Simulation summary

TiNbCl6 (Fm-3m), at 2 GPa | GGA-PBEsol | N(E) within ~0.2 eV of E<sub>F</sub> 0.567 states/eV per atom
AlBNSb (P-6m2) | r2SCAN0 (remark: doubtful: the k-mesh, or the interpolation on it, may be too coarse) | theoretical electronic band gap 0.93 eV
SSeW (P-3m1), +1.2% equibiaxial strain in (0001) | PBE+D3(BJ) | cell parameter a 3.255 Å | cell parameter along the c axis 12.42 Å | crystallographic density D<sub>x</sub> 8.597 g/cc | average nearest-neighbor distance 2.460 Å | min. S–1NN distance 2.421 Å | first-shell S bond distance (max.) 2.421 Å
GaN, sheared by +3.6% between the [0001] and [11-20] axes | MS2 | theoretical electronic band gap 1.72 eV; vs observed: unstrained GaN (wurtzite, P63mc): band gap 3.42 eV (300 K)
Se (P3<sub>1</sub>21) | GGA-PBE (remark: doubtful: it relaxed to a cell whose proportions differ from the given one's by over 8%) | V/N 29.0 Å^3/atom; vs observed: volume 26.10 Å³/atom (diffraction)
Ni<sub>3</sub>Sn<sub>4</sub> (C2/m), external pressure of 3 GPa | LDA | N(E) within ~0.2 eV of E<sub>F</sub> 0.383 states/eV per atom
GaAlP2 (P-4m2) | GGA-PBE | elastic stiffness coefficient c<sub>33</sub> 124.6 GPa | elastic stiffness coefficient c<sub>44</sub> 62.21 GPa | Poisson's ratio from the Hill-averaged bulk and shear moduli 0.244 | empirical Vickers hardness estimate 7.401 GPa | longitudinal wave speed c<sub>L</sub> in a polycrystal 6.776 km/s | speed of sound (shear waves, polycrystal) 3.941 km/s
Cd<sub>3</sub>GeIn<sub>2</sub>O<sub>8</sub> (Cm) | GGA-PBE | V/N 14.1 Å^3/atom